DFT results

DFT (r2SCAN) run on ZnNi2Si2 (0001) (P-3m1) (remark: on (0001), O next to Si, H to Ni and Si) finished: energy of H2O's fragments side by side in r2SCAN = -1.25 eV
DFT (r2SCAN) run on In5Ni3Er2 (Cmc2_1) finished: density = 9.28 g/cm³, energy above competing phases = 31 meV/atom, states at Fermi level = 0.51 per eV per atom
r²SCAN+rVV10 run on ZrBi24Sb7S48 (P1) finished: bulk modulus = 37 GPa
DFT (r2SCAN) run on Cr4InS8 (F-43m) finished: density = 3.77 g/cm³, energy above competing phases = 20 meV/atom, cohesive energy = 4.01 eV/atom, states at Fermi level = 0.76 per eV per atom
DFT (r2SCAN) run on Al2Cu3Ba (Cmcm) finished: energy of formation = -0.3 eV per atom
DFT (PBEsol) run on Hf2Ti2N3 (C2/m) finished: shear modulus = 136 GPa, Young's modulus = 342 GPa
DFT (r2SCAN) run on NaNbO2 (P63/mmc) finished: density = 5.64 g/cm³, energy above competing phases = -88 meV/atom, cohesive energy = 5.76 eV/atom
r²SCAN+rVV10 run on Ni2Ta (I4/mmm) finished: volume = 13 Å³ per atom [experiment: volume = 13.11 Å³/atom (diffraction)]
hybrid DFT (HSE06) run on Pt2SeS (P-4m2) finished: computed least direct gap = 1.48 eV
DFT (r2SCAN) run on W4Nb (40-1) (C2/m) (remark: on (40−1), next to Nb and W) finished: energy of H2O's fragments side by side in r2SCAN = -2.45 eV
RPBE run on AlTi3O (100) (Pm-3m), slab: large finished: adsorption energy of H by RPBE = -0.40 eV
DFT (r2SCAN) run on spinel MgY2Se4 finished: shear modulus = 21 GPa, Young's modulus = 57 GPa
DFT (LDA) run on Ni2Te (P-3m1) finished: computed band gap = 0.0 eV
r²SCAN+rVV10 run on Pb2Se5 (P1) finished: volume = 28 Å³ per atom
RPBE run on epsilon-Cu15Si4 (111) finished: adsorption energy of O by RPBE = 0.11 eV, adsorption energy of CO by RPBE = -0.83 eV, adsorption energy of O less that of CO by RPBE = 0.94 eV
r²SCAN+U run on rhombohedral LaFeO3 (R-3c) finished: net moment = 0.0 μB per atom [experiment: LaFeO3 (orthorhombic perovskite, Pnma): saturation moment per atom = 0.0088 μB (single crystal, in a saturating field, weak ferromagnetic moment of canted antiferromagnet)]
hybrid DFT (HSE06) run on Ca2P2S6 (C2/m) finished: computed band gap = 3.7 eV
hybrid DFT (HSE06) run on NaNb3O8 (Pmmn) finished: energy of formation = -2.7 eV per atom
DFT (r2SCAN) run on Zr2Ni2In (P4/mbm) finished: bulk modulus = 139 GPa
r²SCAN, from the Fermi surface run on Rh2YSi2 (I4/mmm) finished: mean plasma frequency = 4.34 eV
r²SCAN+rVV10 run on MnCu2Te3 (P2_1/m) finished: computed band gap = 0.0 eV
DFT (LDA) run on Hf4N3 (R3m) finished: volume = 13 Å³ per atom
r²SCAN, against HSE06's band edges run on DyNbO4 (I41/a), interstitial P (remark: 4f levels left out) finished: defect's donor level, below the conduction-band bottom = 1.71 eV, defect's acceptor level, above the valence-band top = 3.75 eV, defect's deepest level, from the nearer band edge = 2.25 eV
r²SCAN+rVV10 run on eta-carbide-type Zn3Zr3O (110) finished: surface energy = 1.9 J/m²
DFT (r2SCAN) run on YLu7Gd8O24 (P-1) (remark: the magnetic order is undecided) finished: net moment = 0.0 μB per atom
r²SCAN+rVV10 run on Sc10In3Te3 (P-62m), interstitial H finished: binding energy of one added H atom = 0.73 eV, volume that one added H atom takes up = -2.0 Å³, change of the cell's net moment with one H atom added = 0.00 μB
DFT (r2SCAN) run on CaFeO3 (Pnma), (121) surface finished: adsorption energy of H by r2SCAN = -1.747 eV
hybrid DFT (HSE06) run on NiZn9Mg17O27 (R3m) finished: computed band gap = 4.6 eV
DFT (r2SCAN) run on Zn2Au8Sb (100) (C2/m) finished: work function = 4.7 eV
r²SCAN with spin-orbit coupling run on In2GeSe (I-42d), temperature: 300, doping: 20 finished: peak power factor with electrons at 300 K for 10 fs = 0.5 μW/(cm K²), peak power factor with electrons at 300 K for 10 fs along the best axis = 0.5 μW/(cm K²), conductivity mass with 10²⁰ holes per cm³ at 300 K = 0.75 mₑ, peak power factor with holes at 300 K for 10 fs = 16.4 μW/(cm K²), peak power factor with holes at 300 K for 10 fs along the best axis = 17.0 μW/(cm K²)
DFT (r2SCAN) run on Pt5Ba2Ge3 (Ibam) finished: volume = 21 Å³ per atom
DFT (r2SCAN) run on Pt2Zr4C (110) (Fd-3m) finished: work function = 3.5 eV